Computed values

crystal, symmetry, case, theory, remark, volume [Å³ per atom], observed
Fe2PdAl2B2, Cmmm, -2.4% biaxial strain in the (001) plane, DFT-PBEsol, -, 10.1, -
bismuth monotelluride, Fm-3m, ε_biax = -0.75% in the (001) plane, PET-OMat-S (machine-learned potential), -, 34.0, unstrained BiTe (Fm-3m): volume 33.85 Å³/atom (diffraction)
Ti2Rh4Ni2B, I4/mmm, uniaxial strain ε = +1% along [110], MACE-MPA-0 (machine-learned potential), -, 13.0, -
RhGe, P63mc, -, DFT-r2SCAN, -, 20.4, RhGe (Pnma): volume 15.01 Å³/atom (diffraction)
LaCuO3, R-3c, -3% uniaxial strain along [0001], BEEF-vdW, -, 11.9, unstrained LaCuO3 (R-3c): volume 11.54 Å³/atom (diffraction)
MnCo2Ge, Fm-3m, -1% biaxial strain in the (111) plane, DFT-r2SCAN, -, 11.3, -
Zr2Zn3Al3, Pmmm, ε_biax = +1.5% in the (100) plane, DFT-r2SCAN, -, 17.0, -
BiSb3S2Se2Te2, Pm, uniaxial strain ε = -2.4% along [100], PET-MAD-S 1.6+D3(BJ) (machine-learned potential), -, 28.8, -
MgNi6As4, P-6m2, -, DFT-PBEsol, -, 13.2, -
PdPbS, Pca21, -, BEEF-vdW, -, 22.1, -
KTlGe2H6, Pm, -, vdW-DF3-opt2, -, 16.0, -
Ta7Co, Im-3m, -, optB86b-vdW, -, 17.0, -
Fe2RuNi2Cu, C2, all spins aligned parallel, DFT (LDA), -, 10.8, -
Cd6S2SeTe3, P3m1, ε_biax = -2.4% in the (10-10) plane, DFT-r2SCAN, -, 30.0, -
Zr2Ni2Cu, C2/c, -, PET-OMat-S (machine-learned potential), -, 15.5, -
YCuAl4Ge2, R-3m, -, DFT-PBEsol, -, 18.5, -
Mo3As, Pm-3n, -, SOGGA, -, 14.7, -
Si5Se6, C2/m, -, MACE-MPA-0 (machine-learned potential), -, 21.4, -
Mn2Ru5Co, P3m1, -, DFT-PBEsol, -, 12.3, -
Co3PtAl4, Im-3m, -, DFT-r2SCAN, doubtful, 12.3, -
In6Se5, C2/m, -, PET-MAD-S 1.6 (machine-learned potential), -, 26.4, -
Na2HgMnCl6, R3, spins alternating (0001) planes, DFT-PBEsol, -, 23.5, -
ordered Li2Si0.5Ge0.5S3, Cm, -, vdW-DF-cx, -, 20.0, -
silver antimony sulfide, Pnma, ε_biax = +0.5% in the (010) plane, DFT-HSE06, -, 24.1, unstrained AgSbS2 (C2/c): volume 23.17 Å³/atom (diffraction)